Simulation summary

At the HSE06 hybrid DFT level, 4H-CGe (uniaxial strain ∥ [0001]: -1.5%) shows a calculated smallest direct gap of 4.066 eV and a hole mass (harmonic mean over directions) of 0.401 m_e.
At the HSE06@PBE level, Hf3Si3N8 (R3) shows a calculated smallest direct gap of 4.085 eV.
At the HSE06 hybrid DFT level, orthorhombic LaSSe2Yb (Cmc2_1) (uniaxial ε_[010] = +2.25%, ε⊥ = 0) (remark: 4f levels left out) shows a calculated smallest direct gap of 1.778 eV, an energy relative to the unstrained cell of 3.643 meV/atom and a uniaxial stress, positive in tension of 2.042 GPa.
According to r2SCAN+D4, monoclinic C6H3Cl2NO2 (P2_1/m) (external pressure of 4 GPa) has a calculated smallest direct gap of 2.216 eV.
At the HSE06 hybrid DFT level, triclinic HPRb (P1) (in the CsPH lattice) shows a calculated smallest direct gap of 2.645 eV, a shear modulus (Hill average) of 3.98 GPa, a Young's modulus (Hill average) of 9.48 GPa, a Poisson's ratio (Hill average) of 0.191, a longitudinal speed of sound in a polycrystal of 2.304 km/s and a transverse speed of sound in a polycrystal of 1.424 km/s.
At the GLLB-SC level, tetragonal Ag2S4SnZn (I-42m) (external pressure of 6 GPa) shows a calculated smallest direct gap of 1.437 eV.
At the GW (G0W0@PBE) level, monoclinic HfO4Ti (Pm) shows a calculated smallest direct gap of 4.057 eV.
According to r2SCAN+D3(BJ), orthorhombic ClGeH3 (Cmc2_1) (in the SiH3Cl lattice) has a calculated smallest direct gap of 5.285 eV.
According to HSE06 hybrid DFT, orthorhombic SSn5Te4 (Imm2) ((100)-plane biaxial strain: +3%) has a calculated smallest direct gap of 0.585 eV.
According to TASK, Li2BaGeSTeSe2 (Cm) (on the lattice of Li2BaSiSTeSe2) has a calculated smallest direct gap of 2.046 eV.
At the GW (G0W0@HSE06) level, monoclinic Cl2HgSSb2Se (Cm) ((100)-plane biaxial strain: -2%) shows a calculated smallest direct gap of 2.404 eV.
At the r2SCAN+D4 level, monoclinic C18H14N2S4 (P2_1/c) (+1% (100) biaxial strain, out-of-plane dimension fixed) shows a calculated smallest direct gap of 2.572 eV.
At the r2SCAN0 level, monoclinic As3SbTe6 (P2_1/m) (+3.6% (001) biaxial strain, out-of-plane dimension fixed) shows a calculated smallest direct gap of 1.497 eV.
According to HSE06+D3(BJ), trigonal CI2La2 (P-3m1) (in the Y2CI2 lattice) has a calculated smallest direct gap of 0.580 eV.
According to HSE06 hybrid DFT, tetragonal Pb2SSnTe2 (I4/mmm) (external pressure of 1.5 GPa) has a calculated smallest direct gap of 0.458 eV.
At the HSE06 hybrid DFT level, hexagonal CaCdHP (P6_3mc) shows a calculated smallest direct gap of 2.319 eV and a hole mass (harmonic mean over directions) of 0.658 m_e.
At the TASK level, rhombohedral GaS (R-3m) (+2% (10-10) biaxial strain, out-of-plane dimension fixed) shows a calculated smallest direct gap of 2.886 eV. In experiments on GaS (3-layer polytype, R-3m), the band gap is 2.55 eV (film, room-temperature photoluminescence).
At the DD-r2SCANH level, cubic KRbSeZn (F-43m) shows a calculated smallest direct gap of 2.874 eV.
According to CAM-B3LYP, BeHgZn2Se4 (R3m) has a calculated smallest direct gap of 4.386 eV.
At the rVV10 level, monoclinic PtSSe3Sn (Pm) (remark: doubtful: the gap is so narrow that the bands may be crossed or inverted) shows a calculated smallest direct gap of 0.341 eV.
According to DFT (PBEsol), rhombohedral AsBN4Si (R3) has a calculated smallest direct gap of 3.848 eV.
According to DFT-LDA, orthorhombic BiCu2F4S2Sb (Amm2) has a calculated smallest direct gap of 2.054 eV.
According to HSE12s, orthorhombic B2NP (Amm2) has a calculated smallest direct gap of 1.885 eV and a median energy of the optical transitions of 4.765 eV.
At the HSE06 hybrid DFT level, CuAsN2 (I-42d) shows a calculated smallest direct gap of 1.664 eV and a hole mass (harmonic mean over directions) of 1.644 m_e.